Simulation summary

Q: What does DFT (r2SCAN) give for CeCuOTe [P4/nmm]?
A: The volume is 20.0 Å³ per atom.

Q: What does optPBE-vdW give for Cs2KMoBr6 [Fm-3m]?
A: The volume is 37.5 Å³ per atom.

Task: estimate the DFT (LDA) result for NbIrCo [P63/mmc].
Answer: volume 13.4 Å³ per atom

Task: estimate the PET-OMat-S (machine-learned potential) result for MgGaAlSeS2Te [P1].
Answer: volume 26.2 Å³ per atom

Q: What does SevenNet-l3i5+D3(BJ) (machine-learned potential) give for RbNaLiAsCl6 [R3]?
A: The volume is 28.3 Å³ per atom.

Task: estimate the DFT (PBEsol) result for RuCoGaGe [F-43m].
Answer: volume 12.6 Å³ per atom

Q: What does DFT (r2SCAN) give for Mg2Sc2Ag3 [R-3m]?
A: The volume is 20.5 Å³ per atom.

Task: estimate the DFT (PBEsol) result for RuPSe [P2_1/c].
Answer: volume 16.0 Å³ per atom

Task: estimate the DFT (PBEsol) result for ordered Ba0.5Sr0.25Ca0.25Te [P2/m].
Answer: volume 37.8 Å³ per atom

Q: What does DFT (r2SCAN) give for Mg3Pd4Al2 [P-3m1]?
A: The volume is 15.4 Å³ per atom.

Task: estimate the PET-OMAD-S (machine-learned potential) result for Rb2HOBr [P2_1/m].
Answer: volume 25.5 Å³ per atom

Q: What does hybrid DFT (HSE06) give for Hf5ZrFeSn2 [Amm2]?
A: The volume is 20.8 Å³ per atom.

Task: estimate the DFT (PBEsol) result for ordered TiAgCuAl0.75Ga0.25 [P-43m].
Answer: volume 14.7 Å³ per atom

Task: estimate the PET-OMat-S (machine-learned potential) result for Ta2Nb6Co [Immm].
Answer: volume 17.5 Å³ per atom

Task: estimate the HSE06+D3 result for Hf2PtSe4TeS [Cm].
Answer: volume 24.3 Å³ per atom

Q: What does DFT (PBEsol) give for La2PdGa [P4/mmm]?
A: The volume is 24.7 Å³ per atom.

Q: What does SevenNet-0 (machine-learned potential) give for Ca3ZnPS2Cl [Immm]?
A: The volume is 23.1 Å³ per atom.

Q: What does SOGGA give for BaSr3Bi2S [I4mm]?
A: The volume is 37.5 Å³ per atom.

Q: What does PET-OMat-S (machine-learned potential) give for RuPt [R-3m]?
A: The volume is 14.7 Å³ per atom.

Task: estimate the SevenNet-l3i5 (machine-learned potential) result for TiVO4 [I4_1md].
Answer: volume 10.5 Å³ per atom

Q: What does PET-OMAD-S (machine-learned potential) give for Cs2Y2S3Te [P3m1]?
A: The volume is 29.9 Å³ per atom.

Task: estimate the DFT (LDA) result for Hf2TaZr3GaBi2 [Amm2].
Answer: volume 20.9 Å³ per atom

Q: What does DFT (r2SCAN) give for HfGa2-type TiAl2?
A: The volume is 15.7 Å³ per atom.
As measured, TiAl2 (Cmmm) has a volume of 16.09 Å³/atom (diffraction).

Task: estimate the DFT (r2SCAN) result for CaMg2Cu2 [Cmc2_1].
Answer: volume 20.6 Å³ per atom

Task: estimate the DFT (r2SCAN) result for Y2AgSe [Cmcm].
Answer: volume 24.5 Å³ per atom

Task: estimate the hybrid DFT (HSE06) result for ordered IrSbTe0.5S0.5 [P2_1].
Answer: volume 20.2 Å³ per atom

Q: What does DFT (r2SCAN) give for ordered Mg0.5Cd2.5La4Ge [I4/mmm]?
A: The volume is 29.4 Å³ per atom.

Q: What does DFT (LDA) give for Ca6CuPd2Au3 [Cmmm]?
A: The volume is 21.0 Å³ per atom.

Q: What does DFT (PBEsol) give for VW2Fe4Ga [Pmmm]?
A: The volume is 12.3 Å³ per atom.

Task: estimate the SevenNet-0 (machine-learned potential) result for NiPd2Zn3 [P4/mmm] (remark: doubtful: it relaxed to a cell whose proportions differ from the given one's by over 8%).
Answer: volume 13.8 Å³ per atom

Task: estimate the DFT (PBEsol) result for PdNi7 [R-3m].
Answer: volume 11.0 Å³ per atom

Q: What does r2SCAN+D3(BJ)-ATM give for anatase titanium dioxide [I4_1/amd]?
A: The volume is 11.3 Å³ per atom.
As measured, TiO2 (I41/amd) has a volume of 11.37 Å³/atom (298 K, diffraction).